tetragonal In2Al [I4/mcm, #140] | DFT (r2SCAN) | length of lattice vector a: 7.226 Å | c lattice constant: 5.377 Å | ρ_calc: 6.072 g cm⁻³ | mean NN distance: 2.929 Å
HfTaNb [I4mm] | DFT (LDA) | volume per atom: 18.4 Å³ per atom
tetragonal CaCo2P2 [I4/mmm, #139] | hybrid DFT (HSE06) | lowest ω_opt(Γ) (< 0 if imaginary): 203.1 1/cm
Sr2AlO4 [I4/mmm] | DFT-PBEsol (remark: doubtful) | room-temperature resistivity: 88.6 μΩ·cm
trigonal ZrMoCN [P31m, #157] | PET-OMAD-S (machine-learned potential) | GH: 115.6 GPa | VRH Young's modulus: 300.8 GPa | C11: 369.3 GPa | C12: 210.2 GPa | C13: 148.6 GPa | C33: 525.4 GPa
tetragonal ScAgTe2 [P-421m, #113] | DFT (LDA) | lowest ω_opt(Γ) (< 0 if imaginary): 44.60 1/cm
monoclinic Cs2Ag2ThS4 [C2/m, #12] | PET-OMat-S (machine-learned potential) | lowest ω_opt(Γ) (< 0 if imaginary): 36.96 1/cm
NbPdAl [P63/mmc] | rSCAN | near-Fermi-level density of states (DOS, window half-width ≈ 0.2 eV): 0.662 states/eV per atom
monoclinic Ga2AlN2As [Cm, #8], cell parameters taken from Ga2AlN2P | HISS+SOC (remark: doubtful) | computed lowest direct bandgap: 0.538 eV
tetragonal InMg [P4/mmm, #123] | HISS | volume per atom: 22.9 Å³ per atom [experiment: volume = 23.03 Å³/atom (diffraction)]
tetragonal Cd2PAt [I-42d, #122] | PET-MAD-S 1.6+D3(BJ) (machine-learned potential) | bulk modulus B0: 36 GPa
monoclinic ordered InP0.25As0.75 [Pm, #6] | PET-OMAD-S (machine-learned potential) | Debye temperature from elastic constants: 239.9 K
hexagonal Al2InP3 [P6322, #182], biaxial ε∥ = -3.6%, (10-10) plane | DFT (r2SCAN) | c lattice constant: 5.806 Å | ρ_calc: 4.219 g cm⁻³ | mean NN distance: 2.520 Å | shortest Al–X distance (X in the first shell): 2.466 Å | longest Al–X distance (X = first-shell neighbor): 2.692 Å | εzz (z normal to the (10-10) plane): 3.588 %
tetragonal Cs2PdH4 [P42/mnm, #136], +1.2% axial strain in the [001] direction | DFT (r2SCAN) | volume per atom: 24.6 Å³ per atom
Sr4Br3ClI4 [P1] | r2SCAN+rVV10 | bulk modulus B0: 12 GPa
tetragonal Cd2SiGeP4 [I-4, #82] | DFT-PBEsol | conduction-band effective mass: 0.24 m0